Simulation summary

Q: What does DFT (PBEsol) give for zinc-blende aluminum phosphide (F-43m)?
A: The lattice parameter a is 5.469 angstrom, the calculated density is 2.353 g/cc, the mean nearest-neighbour distance is 2.368 angstrom, the shortest P–neighbor distance in the first coordination shell is 2.368 angstrom and the longest P–neighbour distance in the first coordination sphere is 2.368 angstrom.
Measurements on it find a = 5.451 Å (sphalerite, 298 K) and a density of 2.4 g/cm³ (cubic, 300 K).

Task: estimate the rSCAN result for orthorhombic Zr3N2O3 (Cmc2_1).
Answer: calculated bandgap energy 3.22 eV

Q: What does LAK give for orthorhombic TiAgCoAl (Pmmm) (in the unit cell of TiRhCoAl)?
A: The magnetization M is 0.39 μB/atom.

Q: What does DFT-LDA give for hexagonal iron germanide (ferromagnetically ordered)?
A: The cell volume per atom is 13.4 Å³ per atom.
As measured, FeGe (P213) has a volume of 12.89 Å³/atom (diffraction).

Q: What does DFT (PBEsol) give for orthorhombic SrSc2HfO6 (Imm2)?
A: The longest Sc–neighbour distance in the first coordination sphere is 2.286 angstrom.

Task: estimate the PBE+U result for tetragonal ordered Cs0.5Rb1.5CrF6 (P-4m2).
Answer: maximum local spin moment 2.010 μ_B

Task: estimate the SCAN result for trigonal ordered Sn0.5Si1.5GeC (P3m1).
Answer: electronic DOS in a window of about ±0.2 eV centered on the Fermi energy 0.174 states/eV per atom

Q: What does PET-OMat-S (machine-learned potential) give for orthorhombic RuPtS4 (Cmmm)?
A: The lowest optical phonon frequency at Γ (imaginary shown as negative) is -143.0 cm-1.

Q: What does DFT (PBE) give for trigonal Ga2AlN3 (P3m1)?
A: The lattice parameter a is 3.181 angstrom, the cell length c is 7.796 angstrom, the calculated density is 5.066 g/cc and the mean nearest-neighbour distance is 1.933 angstrom.

Q: What does DFT (PBE) give for monoclinic InGaO3 (Cm) (+3% biaxial strain parallel to (100), zero out-of-plane strain) (remark: doubtful)?
A: The orientationally averaged effective hole mass (harmonic average) is 4.913 m_0.

Q: What does DFT (PBEsol) give for TaNbV2O10 (P4) (+1.6% uniaxial strain along [001])?
A: The mean transverse normal strain is -0.308 %.

Task: estimate the r2SCAN meta-GGA result for orthorhombic ordered In0.5Ga0.5Se0.5Te0.5 (Fmmm).
Answer: longest Ga–neighbour distance in the first coordination sphere 2.645 angstrom